A freestanding sheet of 1T-titanium(IV) selenide (layer number N = 1) was studied in DFT (LDA) (remark: doubtful), where its work function equals 5.50 eV.

the orthorhombic copper germanium selenide (010) surface (17.8 Å thick layer) was studied in DFT-PBEsol, where its work function equals 4.47 eV.

the rutile tungsten(IV) oxide (001) surface (4.1 Å thick layer) was studied in DFT-PBE, where its work function equals 3.21 eV. Experiment gives WO2 (P21/c) a work function of 4.95 eV.

the Fe₂Ni (10-10) surface (P-3m1) (7.0 Å thick layer) was studied in DFT-PBE, where its work function equals 4.72 eV.

Sb substituting for Se in a sheet of HfSeTe (25% Sb) was studied in DFT-PBEsol (remark: doubtful), where its work function equals 5.24 eV.

Within DFT-PBE, the FeNi (11-20) surface (R-3m) (8.8 Å thick layer) is found to have a work function of 4.29 eV.

Within DFT-PBEsol, the MoNbAs₂ (10-10) surface (P-3m1) (11.5 Å thick layer) is found to have a work function of 4.62 eV.

Within DFT-PBE, the vanadium hemicarbide (10-10) surface (P-3m1) (12.4 Å thick layer) is found to have a work function of 2.73 eV.

the HfZr₂N₃ (001) surface (I4/mmm) (20.6 Å thick layer) was studied in rev-vdW-DF2, where its work function equals 2.37 eV.

Within DFT-PBEsol, the CuAl₄ (001) surface (I4/m) (5.9 Å thick layer) is found to have a work function of 4.51 eV.

Within DFT (LDA), the (001) surface of B20 NiSi (P213) (8.9 Å film) is found to have a work function of 4.82 eV. In experiments on NiSi (Pnma), the work function is 4.84 eV.

Within DFT (r2SCAN), the Ti₄VCN₄ (001) surface (Immm) (14.9 Å thick layer) is found to have a work function of 3.22 eV.

Within DFT (r2SCAN), the Hf₃CN₂ (110) surface (I4/mmm) (4.6 Å thick layer) is found to have a work function of 2.64 eV.

the FeTaN₂ (11-20) surface (P-6m2) (7.4 Å thick layer) was studied in DFT-PBE, where its work function equals 4.17 eV.

the molybdenum mononitride (10-10) surface (P6₃/mmc) (7.4 Å thick layer) was studied in DFT-PBEsol, where its work function equals 4.80 eV. Experimentally, MoN (phase not stated) has a work function of 5.33 eV (capacitor top electrode material).

Within PBE+D3(BJ), a freestanding sheet of tungsten telluride (Pmn2₁) (3-layer stack) (remark: doubtful: the result may have an error that comes from the set-up or the analysis) is found to have a work function of 4.39 eV. When WTe2 (Pmn21) is measured, the work function is 4.9 eV ((001) face, laser ARPES).